First-principles data

- Sn3Si5Ge8 (No. 160): HSE12s electronic DOS in a window of about ±0.4 eV centered on the Fermi energy 0.025 states/eV per atom
- In2Ga3P4As(010) slab (No. 8), 6.0 Å thick film: MS-PBEl ionisation energy 5.3 eV
- Rh4Ni5 (I4/mmm): SevenNet-0 (machine-learned potential) (remark: without LO-TO splitting) maximum zone-center phonon frequency (no LO-TO splitting) 267 cm⁻¹
- Ag8Cu(010) slab (No. 2), 9.7 Å thick film: DFT-PBEsol electron work function 4.3 eV
- Ba2Pb2HfZr3O12 (P-4m2): DFT (r2SCAN) (remark: doubtful: the cell and its end members may not have kept one structure) alloy formation enthalpy from the Fm-3m parent compounds BaPbHf2O6 and BaPbZr2O6 0.011 meV/atom
- Sr2SnI6 (C2/m), sheet, 2 layers: HSE06+D3 computed E_gap 3.1 eV
- VOF2 (No. 14), nitrogen substitutional on oxygen, substituted fraction x = 1/8: r2SCAN+D3(BJ) net magnetic moment of the simulation cell (spin only) 7 Bohr magnetons, largest atomic spin magnetic moment 0.826 Bohr magnetons
- NbO2 (No. 2): DFT (r2SCAN) atomic volume 13 Å^3/atom [expt.: NbO2 (I41/a): volume = 11.68 Å³/atom (diffraction)]